Computed values

Compound & Symmetry & Case & Functional & Remark & E$_f$ [eV atom⁻¹] & measured \\
\hline
Cu$_2$ZnGeTe$_2$Se$_2$ & No. 1 & - & GGA-PBEsol & - & -0.23 & - \\
ordered CdS$_{0.6}$Te$_{0.4}$ & No. 119 & - & LDA & doubtful: it includes the strain energy of another functional's geometry & -0.50 & - \\
Lu$_2$InSn$_3$O$_6$ & No. 12 & - & MS-PBEl & doubtful: it includes the strain energy of another functional's geometry & -1.94 & - \\
Ta$_3$NbAsP$_3$ & No. 8 & - & PET-OMAD-S (machine-learned potential) & - & -0.94 & - \\
InGa$_5$B$_2$As$_8$ & No. 160 & - & HSE & - & -0.17 & - \\
Li$_2$AcAlTeSe$_2$S & No. 1 & - & r²SCAN & - & -1.57 & - \\
Y$_6$LuScO$_2$ & No. 225 & - & SevenNet-l3i5 (machine-learned potential) & - & -1.20 & - \\
HfGe & P63/mmc & started as wurtzite & MS2 & - & -0.18 & - \\
NiGaAs & F-43m & - & LDA & - & -0.31 & - \\
bixbyite indium oxide & - & - & OFR2 & - & -1.74 & formation enthalpy = -925.8 kJ/mol (298 K, Kubaschewski thermochemical tables) \\
Ge7Si3 & R3m & - & PET-OMAD-S (machine-learned potential) & - & 0.01 & - \\
MnIrCoGe & No. 216 & - & SCAN & doubtful: it includes the strain energy of another functional's geometry & -0.45 & - \\
TiIr2Cu & I4/mmm & - & TM & doubtful: it includes the strain energy of another functional's geometry & -0.44 & - \\
RbOsF$_6$ & No. 166 & - & MS-B86bl & - & -1.97 & - \\
LiScAuAl & No. 216 & - & LDA & - & -0.75 & - \\
LaLuCu$_2$O$_2$Se$_2$ & No. 99 & - & r²SCAN & - & -2.15 & - \\